Calculated properties

crystal, symmetry, theory, volume [Å³ per atom], measured
RbH, P63/mmc, PET-MAD-S 1.6 (machine-learned potential), 32, RbH (Fm-3m): volume = 27.50 Å³/atom (diffraction)